Calculated properties

POI3 (space group Pmn21), +1% uniaxial strain along [001]; HSE06+D3 (remark: doubtful: the differences between the cells may be largely numerical noise or rounding); calculated smallest direct gap: 3.267 eV
monoclinic As2CoRu (space group P21/m, No. 11), in the unit cell of CoRuP2; r2SCAN; calculated band gap: 0.00 eV
rhombohedral barium metasilicate (BaSiO3) (space group R-3m, No. 166); r2SCAN; hole mass (harmonic mean over directions): 1.899 m_e
rhombohedral CuS2Sc5Se6 (space group R3m, No. 160); PET-MAD-S 1.6 (machine-learned potential); energy of formation: -1.80 eV/atom
tetragonal ordered Pt3In0.5Al0.5 (space group P4/mmm, No. 123); HSEsol; density of states within about 0.2 eV of the Fermi level: 0.536 states/eV per atom
tetragonal O5Ti4 (space group I4/m, No. 87), ε_biax = +1% in the (001) plane; r2SCAN; volume: 10.2 Å³/atom
SbB2NAs2 (space group Imm2), at 1 GPa; r2SCAN+D3(BJ); density of states within about 0.2 eV of the Fermi level: 0.218 states/eV per atom
cubic Cs2H6Si (space group Fm-3m, No. 225), uniaxial strain ∥ [001]: -1%; GAM; calculated smallest direct gap: 2.449 eV
rhombohedral Ca4CdSn2 (space group R-3m, No. 166); PBEsol; volume: 30.3 Å³/atom
Lu3NiGa2Al3 (space group P-62m); SevenNet-l3i5 (machine-learned potential) (remark: without LO-TO splitting); top optical phonon: 286 cm-1
tetragonal Be2Cd3SSe4 (space group I-4m2, No. 119), ε_biax = -3% in the (001) plane; PBEsol; mean electron mass: 0.11 m_e
Sc5Ag4Al (space group P4/mmm); HSE06; density of states within about 0.2 eV of the Fermi level: 0.529 states/eV per atom
CrAs2 (space group Pnnm); PBEsol+SOC (remark: not the ground state); largest spin moment on one atom: 2.301 μB; largest orbital moment on one atom, in size: 0.017 μB
LuFeZn4 (space group F-43m); PBEsol (remark: without LO-TO splitting); top optical phonon: 330 cm-1
trigonal Al2O6Te (space group P-31m, No. 162), ε_biax = -3% in the (11-20) plane; HSE03; calculated smallest direct gap: 3.924 eV
trigonal Al4As6BGa (space group P3m1, No. 156); PBEsol; bulk modulus: 76 GPa
hexagonal Co3FeSc2 (space group P63/mmc, No. 194); PBEsol; lowest optical phonon at the zone centre (negative if imaginary): 110.2 cm⁻¹
CeCoNiAs2 (space group P4/nmm); SOGGA; density of states within about 0.2 eV of the Fermi level: 0.760 states/eV per atom
TaCu8 (space group I4/mmm); r2SCAN; energy of formation: 0.12 eV/atom
triclinic Al2Cu4In2S6SeTe (space group P1, No. 1), at a pressure of 1 GPa; HSE06; volume: 21.2 Å³/atom
monoclinic GdO4Y (space group Cm, No. 8); PBEsol; largest spin moment on one atom: 6.774 μB
monoclinic ordered GeSe0.25Te0.75 (space group Cm, No. 8), shear strain of +5.4% between the [010] and [001] directions; HSE06; calculated smallest direct gap: 0.666 eV; energy relative to the unstrained cell: 12.50 meV/atom; shear stress: 2.781 GPa
gamma-CsPbI3 (space group Pnma); PBEsol; volume: 43.8 Å³/atom; vs experiment: volume = 44.51 Å³/atom (295 K, diffraction)
hexagonal GeNiTa (space group P-62m, No. 189); r2SCAN; energy of formation: -0.36 eV/atom